At the MACE-MPA-0 (machine-learned potential) level, MnFe2Co (Immm) (remark: without LO-TO splitting) shows a maximum zone-center phonon frequency (no LO-TO splitting) of 272 1/cm.
At the PBE level, ordered Mg0.5Cd0.5Se (#160) (-0.5% (10-10) biaxial strain) (remark: doubtful) shows a direction-averaged optical dielectric constant of 5.918 and an orientationally averaged refractive index in the long-wavelength limit of 2.433.
According to PBE, ordered Ba0.5Ca0.5TiO3 (#63) (remark: doubtful) has a m_e* of 0.64 m_e.
At the r²SCAN level, ordered SnSe0.5Te0.5 (#123) (at a pressure of 1.5 GPa) shows a calculated E_g of 0.00 eV.
According to PET-OMat-S (machine-learned potential), Pt6Si2Ti (#174) (remark: without LO-TO splitting) has a maximum zone-center phonon frequency (no LO-TO splitting) of 328 1/cm.
According to rigid-ion Morse (force field), geikielite (MgTiO3) (R-3) (at 5 GPa) has a lowest zone-centre optic mode frequency (negative when imaginary) of 230.2 1/cm.
At the PBEsol level, a freestanding sheet of HfSe6Sn2 shows a mean NN distance of 2.691 Å, a separation of the outermost nuclei along the surface normal of 3.163 Å, a lattice parameter a of 6.571 Å and an average Sn-site bond length (6 nearest neighbors) of 2.709 Å.
According to optB88-vdW, NbS3SeW (#156) (-2.4% (0001) biaxial strain, out-of-plane dimension fixed) has an electronic DOS in a window of about ±0.2 eV centered on the Fermi energy of 0.436 states/eV per atom.
At the PBE level, N2OZr2 (#12) shows a shortest interatomic distance involving Zr of 2.076 Å.
At the HSE03 level, Br3Fe (#148) (-1.2% (0001) biaxial strain) shows a calculated E_g of 2.04 eV.
At the SevenNet-0 (machine-learned potential) level, RuO2 (Pa-3) shows an average volume per atom of 9.8 Å³ per atom. In the lab, RuO2 (P42/mnm) shows a volume of 10.46 Å³/atom (diffraction).
According to r²SCAN, Ag3CuNi2Sn2 (#6) has an average volume per atom of 15.8 Å³ per atom.
According to PBEsol, HfMgO5Ti (#38) has a calculated E_g of 3.07 eV.
According to r²SCAN, Ba2LaO6Ru (#148) has a magnetization M of 0.30 Bohr magnetons per atom.
At the PBE level, GeSiO4 (P21/c) shows a ΔH_f of -2.09 eV atom⁻¹.
According to PBEsol, In3Cu5O4 (Cm) (-1% biaxial strain in the (010) plane) has a longest O bond length in the first coordination shell of 1.869 Å and a lattice strain perpendicular to the (010) planes of 1.458 %.